Simulation summary

Calculations on trigonal Co1 Ni1 Ti1 in P-3m1, trigonal with r²SCAN yield a V/N of 12.2 Å^3/atom.

With r2SCAN+rVV10, we obtain for monoclinic F1 Ge1 Se1 in C2/m, monoclinic a V/N of 22.8 Å^3/atom.

Calculations on monoclinic Ge1 Ir2 La2 in C2/c, monoclinic with r²SCAN yield a V/N of 22.1 Å^3/atom.

With r²SCAN, we obtain for monoclinic Ba3 O6 Sb1 in P2₁/c, monoclinic a V/N of 17.5 Å^3/atom.

With r²SCAN, we obtain for La4CuN in Pmmn a V/N of 29.7 Å^3/atom.

Calculations on monoclinic Br6 In2 Pb1 Tl2 in C2/m, monoclinic with r2SCAN+rVV10 yield a V/N of 37.0 Å^3/atom.

Calculations on tetragonal Pd1 Rh1 Zr4 in P4/mcc, tetragonal with r²SCAN yield a V/N of 20.0 Å^3/atom.

With r2SCAN+rVV10, we obtain for monoclinic Ac1 Ce2 Cs3 S6 in C2/m, monoclinic a V/N of 32.5 Å^3/atom.

Calculations on monoclinic As4 Ni2 Pd2 Ti1 Zr2 in Pm, monoclinic with r²SCAN yield a V/N of 16.5 Å^3/atom.

Calculations on trigonal Br1 Gd1 Ni1 in P-3m1, trigonal with r2SCAN+rVV10 yield a V/N of 24.0 Å^3/atom.

Calculations on tetragonal Ni2 Tc1 U1 in P4/mmm, tetragonal with r²SCAN yield a V/N of 14.2 Å^3/atom.

Calculations on orthorhombic Fe6 Ga6 Mn1 in Immm, orthorhombic with r²SCAN yield a V/N of 13.7 Å^3/atom.

With r²SCAN, we obtain for hexagonal B8 Fe6 V7 in P6/m, hexagonal a V/N of 9.3 Å^3/atom.

With r2SCAN+U, we obtain for CaAcCr2O8 in I-4m2 a V/N of 15.0 Å^3/atom.

With r²SCAN, we obtain for Y4SiPSe2 in P2/m a V/N of 24.2 Å^3/atom.

With r²SCAN, we obtain for hexagonal Ag1 Mg4 Y1 in P-62m, hexagonal a V/N of 22.8 Å^3/atom.

Calculations on triclinic Cl3 H6 N2 Sc1 in P-1, triclinic with r2SCAN+rVV10 yield a V/N of 13.2 Å^3/atom. Experimentally, it has a volume of 13.80 Å³/atom (diffraction).

With r²SCAN, we obtain for Sc12MgCo6 in Im-3 a V/N of 19.4 Å^3/atom.

Calculations on GaGeSe3 in P-31m with r2SCAN+rVV10 yield a V/N of 23.8 Å^3/atom.

Calculations on tetragonal Rb₂KInF₆ with r²SCAN yield a V/N of 18.7 Å^3/atom. As measured, Rb2KInF6 (I4/m) has a volume of 18.76 Å³/atom (270 K, diffraction).

With r²SCAN, we obtain for orthorhombic Al3 Au1 Hf2 in Fmmm, orthorhombic a V/N of 17.7 Å^3/atom.

Calculations on monoclinic Au12 Ga2 In5 in C2/m, monoclinic with r²SCAN yield a V/N of 19.6 Å^3/atom.

Calculations on BaIn2Ge in Cmcm with r²SCAN yield a V/N of 30.2 Å^3/atom.

Calculations on rhombohedral La4 Pt3 in R-3c, rhombohedral with r²SCAN yield a V/N of 27.9 Å^3/atom.

Calculations on orthorhombic Fe5 Ir1 in Cmmm, orthorhombic with r²SCAN yield a V/N of 12.4 Å^3/atom.

Calculations on orthorhombic Cu3 Li3 S8 Ta2 in I222, orthorhombic with r²SCAN yield a V/N of 22.0 Å^3/atom.

Calculations on Co3RhGa4 in Pmmm with r²SCAN yield a V/N of 12.2 Å^3/atom.

With r²SCAN, we obtain for hexagonal Ni2 Sn3 in P6₃/mmc, hexagonal a V/N of 18.7 Å^3/atom.

Calculations on rhombohedral Ac1 Co3 F12 K2 in R-3, rhombohedral with r2SCAN+U yield a V/N of 15.0 Å^3/atom.

Calculations on tetragonal La5 Li5 N12 Si4 in P-4b2, tetragonal with r²SCAN yield a V/N of 13.1 Å^3/atom.

Calculations on orthorhombic La1 Na1 O6 Zr2 in Imm2, orthorhombic with r²SCAN yield a V/N of 13.5 Å^3/atom.

With r2SCAN+rVV10, we obtain for triclinic C₃₂H₃₀Mn₂N₂O₁₀ in P-1, triclinic a V/N of 9.3 Å^3/atom.